{"compound": "spinel magnesium scandium sulfide", "method": "GGA-PBEsol", "cell volume per atom [Å³ per atom]": 21.2, "measured": "volume 21.43 Å³/atom (diffraction)"}
{"compound": "NaUO4", "space_group": "R-3m", "system": "+2.4% biaxial strain in the (0001) plane", "method": "OFR2", "cell volume per atom [Å³ per atom]": 13.5, "measured": "unstrained NaUO4 (R-3m): volume 13.28 Å³/atom (diffraction)"}
{"compound": "C49 zirconium disilicide", "method": "SevenNet-l3i5 (machine-learned potential)", "cell volume per atom [Å³ per atom]": 16.9, "measured": "volume 16.71 Å³/atom (diffraction)"}
{"compound": "Ta3NbW2C3", "space_group": "P3m1", "system": "P3m1 order with 25% unlike pairs", "method": "r²SCAN", "cell volume per atom [Å³ per atom]": 13.4}
{"compound": "Fr4AgBr3", "space_group": "Cmmm", "method": "r²SCAN", "cell volume per atom [Å³ per atom]": 53.1}
{"compound": "Sc2VAlO6", "space_group": "R3", "method": "r²SCAN", "cell volume per atom [Å³ per atom]": 10.3}
{"compound": "Sc4Fe", "space_group": "I4/m", "method": "PET-OMat-S (machine-learned potential)", "cell volume per atom [Å³ per atom]": 21.1}
{"compound": "ZnBiP", "space_group": "P3m1", "method": "GGA-PBEsol", "cell volume per atom [Å³ per atom]": 20.8}
{"compound": "Mn6NiAs2", "space_group": "P-62m", "method": "HSE", "remark": "doubtful", "cell volume per atom [Å³ per atom]": 17.3}
{"compound": "SbGaO2Se", "space_group": "P4mm", "system": "+0.75% biaxial strain in the (001) plane", "method": "HSE", "cell volume per atom [Å³ per atom]": 16.5}
{"compound": "Pt3Pd2Cu", "space_group": "P-3m1", "system": "at 3 GPa", "method": "r²SCAN", "cell volume per atom [Å³ per atom]": 14.5}
{"compound": "V6MnCo", "space_group": "Cmmm", "system": "+0.75% biaxial strain in the (010) plane", "method": "GGA-PBEsol", "cell volume per atom [Å³ per atom]": 12.1}
{"compound": "GaAl5P5As", "space_group": "P3m1", "system": "-2.4% biaxial strain in the (0001) plane", "method": "HSE", "cell volume per atom [Å³ per atom]": 20.1}
{"compound": "Fe7Ni2", "space_group": "P-31m", "method": "HISS", "cell volume per atom [Å³ per atom]": 12.7}
{"compound": "Pb2MgWO6", "space_group": "P21/c", "method": "r²SCAN", "cell volume per atom [Å³ per atom]": 12.7, "measured": "Pb2MgWO6 (Pnma): volume 12.90 Å³/atom (diffraction)"}
{"compound": "TiPt2Al4", "space_group": "R-3m", "method": "SevenNet-l3i5 (machine-learned potential)", "cell volume per atom [Å³ per atom]": 15.9}
{"compound": "scheelite lutetium orthovanadate", "system": "-1.2% biaxial strain in the (110) plane", "method": "GGA-PBEsol", "cell volume per atom [Å³ per atom]": 11.1, "measured": "unstrained LuVO4 (I41/amd): volume 12.80 Å³/atom (298 K, diffraction)"}
{"compound": "TiTaRh5Pt", "space_group": "Pmm2", "method": "HSE", "cell volume per atom [Å³ per atom]": 14.2}
{"compound": "Mg6SnO8", "space_group": "Fm-3m", "method": "HSE", "cell volume per atom [Å³ per atom]": 10.3}
{"compound": "T1-phase sodium niobate", "method": "GGA-PBEsol", "cell volume per atom [Å³ per atom]": 11.8, "measured": "NaNbO3 (Pbcm): volume 11.92 Å³/atom (diffraction)"}
{"compound": "Sc6Ga2N", "space_group": "Fm-3m", "method": "GGA-PBEsol", "cell volume per atom [Å³ per atom]": 18.2}
{"compound": "HfNb6C2N5", "space_group": "Imm2", "method": "SevenNet-0 (machine-learned potential)", "cell volume per atom [Å³ per atom]": 11.3}
{"compound": "TiSiC2", "space_group": "P6_3mc", "system": "+1.5% uniaxial strain along [11-20]", "method": "MACE-MPA-0 (machine-learned potential)", "cell volume per atom [Å³ per atom]": 11.9}
{"compound": "LaZr2Pb", "space_group": "Cmcm", "method": "HSE", "cell volume per atom [Å³ per atom]": 28.6}
{"compound": "wurtzite-stannite copper zinc germanium sulfide", "system": "+0.8% uniaxial strain along [010]", "method": "r²SCAN", "cell volume per atom [Å³ per atom]": 18.6}
{"compound": "CaInI3", "space_group": "P21/m", "method": "r²SCAN+rVV10", "cell volume per atom [Å³ per atom]": 40.8}
{"compound": "Y2LuHf3Ir6", "space_group": "Immm", "method": "GGA-PBEsol", "cell volume per atom [Å³ per atom]": 17.9}
{"compound": "PtCo2CuRuAl5", "space_group": "Cm", "system": "-1.5% uniaxial strain along [010]", "method": "r²SCAN", "cell volume per atom [Å³ per atom]": 13.8}
{"compound": "Pb5HgSe6", "space_group": "C2/m", "system": "-1.5% biaxial strain in the (001) plane", "method": "PET-OMAD-S (machine-learned potential)", "cell volume per atom [Å³ per atom]": 27.1}
{"compound": "WNi5Al4", "space_group": "P4/mmm", "system": "-1.5% biaxial strain in the (001) plane", "method": "GGA-PBEsol", "cell volume per atom [Å³ per atom]": 11.8}
{"compound": "HgSbSe2I", "space_group": "C2/m", "method": "r²SCAN", "cell volume per atom [Å³ per atom]": 31.2}
{"compound": "GeH3BCl5NSi", "space_group": "P2_1/m", "system": "at 3 GPa", "method": "CHGNet 0.3.0+D3(BJ) (machine-learned potential)", "cell volume per atom [Å³ per atom]": 16.4}